Simulation summary

With N12, we obtain for Ni$_{3}$SbSn$_{2}$ (P6/mmm) an average volume per atom of 17 Å^3/atom. With DFT-r2SCAN, we obtain for Hg2Zn3S2Se3 (R3m) a density of 6.229 g cm⁻³, a mean distance to the closest neighbouring atom of 2.446 Å, a unit-cell parameter a of 4.058 Å, a c lattice constant of 50.37 Å and a mean Hg-site bond distance (CN = 4) of 2.586 Å. With DFT-PBEsol, we obtain for RuPt$_{3}$Cu$_{2}$Al$_{6}$ (I4mm) an average volume per atom of 14 Å^3/atom. Calculations on Na$_{2}$HgS$_{2}$ (I4/mmm) with DFT (LDA) (remark: without LO-TO splitting) yield a highest Γ-point phonon frequency of 389 cm⁻¹. With optPBE-vdW, we obtain for Mo2P3 (P-6m2) a density of electronic states g(E) within roughly 0.2 eV on either side of the Fermi level of 0.234 states/eV per atom. With vdW-DF-cx, we obtain for delta-GaSe (P63mc) (-2% uniaxial strain along [1-100]) a calculated smallest valence-to-conduction band gap at the same k-point of 1.076 eV. In experiments on GaSe (P63mc), the band gap is 2.3 eV (film, 3 layers, 77 K, scanning tunnelling spectroscopy). With GFN1-xTB (tight binding), we obtain for TiSi3C4 (P-4m2) (at 8 GPa) an average volume per atom of 11 Å^3/atom. Calculations on chromium nitride (P$\bar{6}$m2) (using the MoN cell parameters) with MS-B86bl yield a density of electronic states g(E) within roughly 0.2 eV on either side of the Fermi level of 0.838 states/eV per atom, an average v$_{F}$ of 2.095 10⁵ m/s, a spin polarisation of the electronic states near the Fermi level of 87.84 % and a maximum local spin moment of 1.243 μ_B. Experiment gives unstrained CrN (phase not stated) an ordered moment of 2.4 μB (for Cr, 77 K). With DFT-r2SCAN, we obtain for wurtzite magnesium telluride a unit-cell parameter a of 4.577 Å, a c lattice constant of 7.456 Å, a density of 3.730 g cm⁻³, a mean distance to the closest neighbouring atom of 2.799 Å, a shortest Mg nearest-neighbour distance of 2.799 Å and a longest Mg bond length in the first coordination shell of 2.805 Å. When it is measured, a = 4.53, c = 7.35 Å (wurtzite) and the density is 3.86 g/cm³ (hexagonal). Calculations on TaNb$_{2}$Ag$_{6}$In$_{3}$ (Cmmm) with HISS yield an average volume per atom of 18 Å^3/atom. Calculations on Cu$_{3}$BiTe$_{4}$ (C2/m) with r2SCAN+SOC yield a calculated bandgap energy of 0.0 eV. With vdW-DF-cx, we obtain for Ti$_{3}$Sn (Pm$\bar{3}$m) (+1% uniaxial strain parallel to [111]) a lowest zone-center optical phonon frequency (negative if imaginary) of 161.5 cm⁻¹.